DFT results

crystal	symmetry	case	functional	remark	result	measured
monoclinic Ba2YInTe5	P21	neutral Te_In, 36-atom simulation cell	PBE	-	net spin magnetisation per cell 1 μ_B; highest spin magnetic moment among all atomic sites 0.270 μ_B	-
orthorhombic TaWO4(100) surface	Cmmm	film 7.0 angstroms in thickness	PBEsol	-	average nearest-neighbor distance ⟨dNN⟩ 1.957 Å; extent of the slab's atomic coordinates along the surface normal 6.847 Å; minimum nearest-neighbour distance 1.896 Å	-
hcp Co	P63/mmc	-	PBE	-	near-Fermi-level density of states (DOS, window half-width ≈ 0.2 eV) 0.884 states/eV per atom; spin polarization around the Fermi energy -66.06 %; highest spin magnetic moment among all atomic sites 1.723 μ_B	ordered moment = 1.71 μB (powder, for Co)
Co6PdPtSi8	R3	-	PBEsol	doubtful: it includes the strain energy of another functional's geometry	E_mix (ref. Co3PdSi4 and Co3PtSi4, both R3) -0.421 meV/atom	-